First-principles data

| crystal | space group | case | theory | remark | result | expt. |
|---|---|---|---|---|---|---|
| sphalerite (zinc sulphide) | - | Ag–Cl defect pair (AgZn–ClS) | HSE06 hybrid DFT | - | pair binding energy (Ag(Zn)× + Cl(S)• → (Ag(Zn)–Cl(S))•, positive means attraction) 0.35 eV; pair binding energy (Ag(Zn)′ + Cl(S)• → (Ag(Zn)–Cl(S))×, positive means attraction) 0.75 eV | - |
| Nb2VSe6 (niobium vanadium selenide) | P-1 | - | r2SCAN+rVV10 | - | exfoliation energy per unit area 20.8 meV/Å²; exfoliation energy E_exf 74 meV atom⁻¹; exfoliation energy from a more stable stacking 22.8 meV/Å²; single-layer ionisation potential 5.36 eV | - |
| GdSc0.5Ti0.5O3 | Pnma | randomly substituted solid solution | r2SCAN+U | - | site-averaged size of the atomic-sphere spin moment on gadolinium 6.84 μB; site-averaged size of the atomic-sphere spin moment on titanium 0.67 μB | - |
| Sr2NiUO6 (strontium nickel uranium oxide) | P21/c | (001) surface plane, terminated by Sr2O2 over 2 O, from the bulk band edges | r2SCAN+U | - | CBM depth below vacuum 1.90 eV | - |
| Ni2Ge (dinickel germanide) | P63/mmc | (0001) surface plane, terminated by NiGe over Ni | r2SCAN meta-GGA | - | E_vac − E_F 4.59 eV | - |
| Sr5SeS4 | C2/m | (31-2) surface plane, terminated by Sr5SeS4 over Sr5SeS4, from the bulk band edges | r2SCAN+rVV10 | - | ionization potential (IP) 4.79 eV | - |
| In2AlSb3 | I-4m2 | Sn on In's site | HSE06 hybrid DFT | - | E(+1/0) - E_VBM 0.94 eV; E_CBM - E(+1/0) 0.00 eV | - |
| Sc2S3 (scandium sesquisulfide) | Fddd | Sc-site Zn (ZnSc), Wyckoff position 16g (0.12, 0.12, 0.04) | r2SCAN with HSE06 band edges | further charges may be stable | E(+1/-1) - E_VBM 0.36 eV; E_CBM - E(+1/-1) 1.63 eV | - |
| Ag2BeSiTe4 | I-4 | (001) surface plane, terminated by half a plane of AgBe over 2 Te, from the bulk band edges | r2SCAN+rVV10 | - | ionization potential (IP) 5.46 eV | - |
| K2Ca6Si4O15 | P2/c | interstitial H | HSE06 hybrid DFT | - | E(+1/-1) - E_VBM 4.36 eV; E_CBM - E(+1/-1) 2.29 eV | - |
| Ca2Mn3O8 (calcium manganese oxide) | C2/m | (100) surface plane, terminated by Ca over 4 O | r2SCAN+U | - | directionally averaged tensile surface stress -1.0 N/m | - |
| AgBi4F13 (silver bismuth fluoride) | I-4 | F-site O (OF), crystallographic site 2c, frac. coords. [0, 0.5, 0.25] | r2SCAN with HSE06 band edges | further charges may be stable | zero-phonon energy for electron capture at a centre of charge 0 4.18 eV; Franck–Condon shift for electron capture at charge 0 1.41 eV; mean phonon energy of the q → q − 1 electron-capture transition with q = 0 41 meV; lower-bound Huang-Rhys factor for capture of an electron by the defect with charge 0 34.6; classical electron capture barrier for charge state 0 1.35 eV; PL peak position for radiative electron capture by the 0 charge state 2.76 eV | - |
| zinc-blende gallium(III) arsenide | - | Si–Te defect pair (SiAs–TeAs) | HSE06 hybrid DFT | - | pair binding energy (Fermi level at the valence band maximum, positive means attraction) 0.29 eV; pair binding energy (Fermi level in the middle of the gap, positive means attraction) 0.29 eV; pair binding energy (Fermi level at the conduction band minimum, positive means attraction) 0.29 eV; pair binding energy (neutral pair from neutral constituents, positive means attraction) 1.64 eV | - |
| CaAs (calcium arsenide) | P-62m | (11-20) surface plane, terminated by Ca over 2 Ca and 6 As and, on the other side, terminated by 2 Ca over Ca and 6 As | r2SCAN+rVV10 | - | surface energy averaged over both terminations 0.87 J/m²; half the trace of the mean surface stress tensor (tensile positive) 0.1 N/m | - |
| W6Fe6C | Fd-3m | (110) surface, ending in W2Fe3C over Fe and, on the other side, ending in Fe over 2 W | r2SCAN meta-GGA | - | surface energy averaged over both terminations 3.20 J/m²; half the trace of the mean surface stress tensor (tensile positive) 2.6 N/m | - |
| Ag2CdZn3Ga2S8 | P1 | Li on Cd's site | r2SCAN with HSE06 band edges | further charges may be stable | E(0/-1) - E_VBM 0.40 eV; E_CBM - E(0/-1) 2.27 eV | - |
| MgMn2Se3 | Immm | (101) surface, ending in MnSe over MgSe | r2SCAN meta-GGA | - | surface energy 0.58 J/m² | - |
| Ba2LaNbO6 (barium lanthanum niobium oxide) | C2/m | Nb vacancy (VNb) | r2SCAN with HSE06 band edges | - | E(-3/-5) - E_VBM 2.35 eV; E_CBM - E(-3/-5) 2.23 eV | - |
| ScWN3 (scandium tungsten nitride) | R3c | Sc on the W site (ScW) | HSE06 hybrid DFT | - | E(+3/-3) - E_VBM 1.32 eV; E_CBM - E(+3/-3) 1.12 eV | - |
| Ba2VSe4 (barium vanadium selenide) | P21/m | (10-1) surface plane, terminated by Ba over Se | r2SCAN+rVV10 | - | surface energy 0.39 J/m² | - |
| InSiSe3 | C2/m | Se-site P (PSe), 4i site at (0.31, 0, 0.39), under the growth conditions most favorable for the defect | r2SCAN+rVV10 with HSE06 band edges | further charges may be stable | formation energy (E_F = E_g/2) 0.45 eV | - |
| 4H-silicon carbide | - | Ge–vacancy defect pair (GeSi–VSi) | HSE06 hybrid DFT | Ge_Si–v_Si can rearrange into a lower defect; another spin is within 0.1 eV | total spin moment for q = -2 2 μB | - |
| Zr9Pt11 intermetallic | I4/m | (100) surface plane, terminated by 2 Pt (out of ZrPt3) over Zr | r2SCAN meta-GGA | - | E_vac − E_F 4.29 eV | - |
| ZnSiAsP | Cc | P-site O (OP) | r2SCAN with HSE06 band edges | - | ZPL for capture of a valence-band hole (initial charge state -1) 0.93 eV; Franck–Condon shift for hole capture at charge -1 0.51 eV; ⟨ħω⟩ (h⁺ capture, initial q = -1) 15 meV; lower limit of the Huang-Rhys parameter for hole capture at q = -1 33.2; classical nonradiative hole-trapping barrier (defect charge -1 before capture) 0.09 eV; emission peak energy for radiative hole capture in charge state -1 0.42 eV | - |
| Cr3SeBr7 | P3m1 | - | r2SCAN+U+rVV10 | - | μ_0M_s 0.37 T | - |
| beta-Ge3N4 | P63/m | Ce on Ge's site | r2SCAN with HSE06 band edges | - | unpaired electron number in the q = +3 state 1; unpaired electron number in the q = +2 state 0.00; unpaired electron number in the q = +1 state 1; unpaired electron number in the q = 0 state 0.00; unpaired electron number in the q = -1 state 1 | - |
| CuNb13O33 (copper niobium oxide) | C2/m | electron self-trapping | r2SCAN meta-GGA | By its imaginary polar vibration the perfect crystal would distort at 0 K, and these numbers are for the undistorted form; no self-trapped carrier was found | polaron stabilization energy 0.00 eV | - |
| hexagonal delafossite copper scandium oxide | - | O-site Cl (ClO) | r2SCAN with HSE06 band edges | further charges may be stable | E(+1/-1) - E_VBM 2.64 eV; E_CBM - E(+1/-1) 1.02 eV | - |
| corundum-type indium(III) oxide | - | (10-11) surface plane, terminated by O over In | r2SCAN meta-GGA | - | energy of occupied surface states above the valence band maximum 0.62 eV; directionally averaged tensile surface stress 0.6 N/m | - |
| DyNiBi intermetallic | F-43m | (100) surface plane, terminated by half a plane of Ni over DyBi | r2SCAN meta-GGA | - | E_vac − E_F 3.40 eV | - |
| BaMg2F6 (barium magnesium fluoride) | P4/mmm | (112) surface plane, terminated by Mg over 2 F, from the bulk band edges | HSE06 hybrid DFT | - | ionization potential (IP) 9.63 eV | - |
| tetragonal STO | - | (100) surface plane, terminated by O over SrTiO, from the bulk band edges | r2SCAN meta-GGA | - | CBM depth below vacuum 4.09 eV | SrTiO3 (perovskite, Pm-3m): electron affinity = 4.1 eV (single crystal) |